[r2SCAN+D4] SiHBr [P2₁/m]: volume = 24.4 Å³ per atom
[r2SCAN+rVV10] BiBr [Cmcm]: volume = 35.3 Å³ per atom [lab value: BiBr (C2/m): volume 33.90 Å³/atom (diffraction)]
[HSE] NaCuO [Cmme]: volume = 13.8 Å³ per atom [lab value: NaCuO (I4/m): volume 15.31 Å³/atom (diffraction)]
[vdW-DF-cx] SnF [R3̄m]: volume = 20.1 Å³ per atom
[HSE06+D3] Li2(NH2)Br [Cmm2]: volume = 11.9 Å³ per atom
[r2SCAN+rVV10] CsI2F3 [I4/mmm]: volume = 28.5 Å³ per atom
[r²SCAN] Li₃Cu₄CoO₈ [C2/m]: volume = 8.9 Å³ per atom
[r2SCAN+rVV10] CrSb₂S₄Br [C2/m]: volume = 22.8 Å³ per atom
[r2SCAN+rVV10] TlSnF5 [P4/m]: volume = 17.8 Å³ per atom
[r²SCAN] BaRu₂Sb₂ [I4/mmm]: volume = 24.6 Å³ per atom
[r2SCAN+rVV10] KMnTe₂ [I4̄m2]: volume = 32.7 Å³ per atom
[r2SCAN+rVV10] LuCl₃ [Cmcm]: volume = 22.9 Å³ per atom
[r²SCAN] CaPb₄O₅ [I4/m]: volume = 18.5 Å³ per atom
[vdW-DF3-opt2] NaLiS [P2₁3]: volume = 20.2 Å³ per atom
[r2SCAN+rVV10] Zr₂Pb₂C [P3̄m1]: volume = 22.1 Å³ per atom
[GGA-PBEsol] Li₂NiH₅ [Imm2]: volume = 8.4 Å³ per atom